## GaSe2Tl (I222), +3% uniaxial deformation along [010], cell otherwise fixed
PBE results
hole mass (harmonic mean over directions): 0.596 m_e
energy relative to the unstrained cell: 2.465 meV/atom
uniaxial stress, positive in tension: 0.994 GPa

## BaHfN2 (R3m)
PBEsol results
calculated band gap: 1.7 eV
experiment: BaHfN2 (P4/nmm): band gap 2.17 eV (polycrystal, optical absorption edge)

## Al2PAs (P-4m2), on the lattice of Ga2PAs
PBEsol+D3(BJ)+SOC results
mean electron effective mass: 0.28 m_e

## O3W (Pm-3m), uniaxial [111] strain of +2.4%
GW (G₀W₀@PBEsol) results
calculated smallest direct gap: 2.137 eV
experiment: unstrained O3W (P21/c): smallest direct gap 3.5 eV (direct optical gap, photoelectrochemical)

## MoNb3Si8 (P2/m)
PET-OMAD-S (machine-learned potential) results
formation energy: -0.6 eV/atom

## HMnO2 (Pmn21)
PBEsol results
remark: not the ground state
volume: 8 Å³/atom
experiment: HMnO2 (Pnma): volume 8.72 Å³/atom (diffraction)

## As2Ga3P (Cm), uniaxial [010] strain of +2%
MACE-MPA-0 (machine-learned potential) results
remark: without LO-TO splitting
highest zone-center phonon frequency: 328 cm-1

## BrCdI, 2D form, under an in-plane biaxial strain of -0.8%
WC results
lowest optical phonon at the zone centre (negative if imaginary): 66.18 cm⁻¹

## GeHfO4 (I-4m2)
r2SCAN results
remark: doubtful: it includes the strain energy of another functional's geometry
formation energy: -2.8 eV/atom

## CuAu-ordered GaInP2 (P-4m2)
r2SCAN results
volume: 23 Å³/atom

## AgScTa2O7 (P4/mmm)
MACE-MPA-0+D3(BJ) (machine-learned potential) results
volume: 14 Å³/atom

## O2PdSr (P4/mmm)
PBE results
formation energy: -1.6 eV/atom

## rock-salt CTa (Fm-3m)
MS2 results
elastic constant C44: 182.0 GPa
Poisson's ratio (Hill average): 0.233
longitudinal speed of sound in a polycrystal: 6.678 km/s
transverse speed of sound in a polycrystal: 3.941 km/s
elastic Debye temperature: 584.7 K
experiment: C44 153 GPa (B1, single crystal, ultrasonics), Poisson's ratio 0.24 (face centered cubic), Debye temperature 489 K (calorimetric, computed per mole of metal atoms only, low-temperature specific heat)

## Ga2SeTe (Fmmm)
MACE-MPA-0 (machine-learned potential) results
volume: 27 Å³/atom

## N2TaV (P3m1), uniaxial [0001] strain of -2%
PET-OMat-S (machine-learned potential) results
energy relative to the unstrained cell: 7.146 meV/atom
uniaxial stress, positive in tension: -10.64 GPa

## Ge2O6SiZr (Pmm2)
PBE results
hole mass (harmonic mean over directions): 0.593 m_e

## PtCo3GeSi3 (R3), at 7.5 GPa
r2SCAN results
density of states within about 0.2 eV of the Fermi level: 0.410 states/eV per atom

## Al5As4Sb (I-4m2), -0.5% biaxial strain in the (001) plane
GFN1-xTB (tight binding) results
volume: 22 Å³/atom

## Zn3SnTe4 (P4/mmm)
revPBE results
density of states within about 0.2 eV of the Fermi level: 0.303 states/eV per atom

## Ge7Si (Amm2), shear strain of +2.25% between the [001] and [100] directions
PET-OMAD-S (machine-learned potential) results
energy relative to the unstrained cell: 1.830 meV/atom
shear stress: 1.162 GPa

## CMg2OSr (P3m1), -2.4% (10-10) biaxial strain, out-of-plane dimension fixed
SevenNet-0 (machine-learned potential) results
remark: without LO-TO splitting
highest zone-center phonon frequency: 558 cm-1

## PtSeTe4Zn4 (P4mm)
PBE results
density: 7.164 g/cm³
mean distance to the nearest neighbour: 2.688 Å
lattice constant a: 3.902 Å
lattice constant c: 15.93 Å
mean distance from the Pt site to its 5 nearest neighbours: 2.693 Å

## B2 AuY
PBEsol results
lattice constant a: 3.550 Å
density: 10.61 g/cm³
mean distance to the nearest neighbour: 3.074 Å
experiment: a = 3.559 Å (diffraction)

## InAlP2 (P-4m2), +1.6% biaxial strain in the (001) plane
PBE results
lattice constant a: 4.108 Å
lattice constant c: 5.630 Å
density: 3.561 g/cm³
mean distance to the nearest neighbour: 2.456 Å
shortest distance from P to its first shell of neighbours: 2.419 Å
longest distance from P to its first shell of neighbours: 2.565 Å